Calculated properties

r²SCAN run on α-B [R-3m] finished: shear modulus = 210 GPa, Young's modulus = 476 GPa [experimental value: B (amorphous): Young's modulus 441 GPa; B (phase not stated): shear modulus 180 GPa (vapour-deposited filament with thin tungsten boride core, amorphous to extremely fine-grained)]
r2SCAN+rVV10 run on SnInSrH [P3m1] finished: shear modulus = 29 GPa, Young's modulus = 70 GPa
r2SCAN+rVV10 run on RuZrP [Pnma] finished: shear modulus = 119 GPa, Young's modulus = 303 GPa
r2SCAN+rVV10 run on Bi4Sb2S9 [C2/c] finished: shear modulus = 9 GPa, Young's modulus = 23 GPa
r²SCAN run on Co₂ZrB₂ [I4/mmm] finished: shear modulus = 172 GPa, Young's modulus = 417 GPa
r2SCAN+rVV10 run on CdI2-type RhTe₂ finished: shear modulus = 22 GPa, Young's modulus = 59 GPa
r²SCAN run on MgCo7Si16 [Fm-3m] finished: shear modulus = 67 GPa, Young's modulus = 178 GPa
PBEsol run on V₇Ge [Pm-3] finished: shear modulus = 89 GPa, Young's modulus = 231 GPa
r2SCAN+U+rVV10 run on BiMg3Cr8F48 [P1] finished: shear modulus = 14 GPa, Young's modulus = 36 GPa
r2SCAN+rVV10 run on Zn₂Cu₄La [I4/mmm] finished: shear modulus = 42 GPa, Young's modulus = 112 GPa
r²SCAN run on NiZr₃N [Cmcm] finished: shear modulus = 85 GPa, Young's modulus = 217 GPa
r²SCAN run on Ag₂ZrSi₂ [I4/mmm] finished: shear modulus = 36 GPa, Young's modulus = 100 GPa
r²SCAN run on BeCu [Pm-3m] finished: shear modulus = 81 GPa, Young's modulus = 206 GPa
r²SCAN run on Co₁₅Fe₂Y₂ [R-3m] finished: shear modulus = 66 GPa, Young's modulus = 174 GPa
r2SCAN+rVV10 run on SnZrSe₄ [P2/m] finished: shear modulus = 18 GPa, Young's modulus = 46 GPa
r²SCAN run on SmMo6S8 [R-3] finished: shear modulus = 49 GPa, Young's modulus = 125 GPa
r²SCAN run on Ru₅TaHf₂B₂ [P4/mbm] finished: shear modulus = 147 GPa, Young's modulus = 374 GPa
r²SCAN run on ErRhP [I41md] finished: shear modulus = 46 GPa, Young's modulus = 125 GPa
r2SCAN+rVV10 run on TlDyS2 [R-3m] finished: shear modulus = 31 GPa, Young's modulus = 77 GPa
r²SCAN run on Dy2MgTiO6 [P21/c] finished: shear modulus = 99 GPa, Young's modulus = 251 GPa
r2SCAN+U run on CrBaP₂O₇ [P-1] finished: shear modulus = 25 GPa, Young's modulus = 66 GPa
r²SCAN run on ZrTaN3 [Pnma] finished: shear modulus = 127 GPa, Young's modulus = 328 GPa
r²SCAN run on Er₃Tb₂Si₄ [P2₁/c] finished: shear modulus = 48 GPa, Young's modulus = 120 GPa
r²SCAN run on Ga₂ZnO₄ [R-3] finished: shear modulus = 35 GPa, Young's modulus = 96 GPa [experimental value: Ga2ZnO4 (Fd-3m): Young's modulus 227 GPa (polycrystal)]
r2SCAN+rVV10 run on GaSiSe₃ [R-3] finished: shear modulus = 20 GPa, Young's modulus = 51 GPa
r2SCAN+rVV10 run on FeTb₂C₄ [Ibam] finished: shear modulus = 70 GPa, Young's modulus = 183 GPa
r2SCAN+rVV10 run on Ga₃IrY₂ [Pmc2₁] finished: shear modulus = 51 GPa, Young's modulus = 132 GPa
r²SCAN run on M'-type TaTbO₄ finished: shear modulus = 78 GPa, Young's modulus = 203 GPa
r²SCAN run on VMn₂Ge [Fm-3m] finished: shear modulus = 46 GPa, Young's modulus = 122 GPa
r²SCAN run on Cu₂GeTe₂Se [Imm2] finished: shear modulus = 25 GPa, Young's modulus = 67 GPa
r2SCAN+rVV10 run on HgCd2Se2S [Cmc21] finished: shear modulus = 14 GPa, Young's modulus = 38 GPa
r²SCAN run on MoHfLi₂O₆ [R3] finished: shear modulus = 73 GPa, Young's modulus = 182 GPa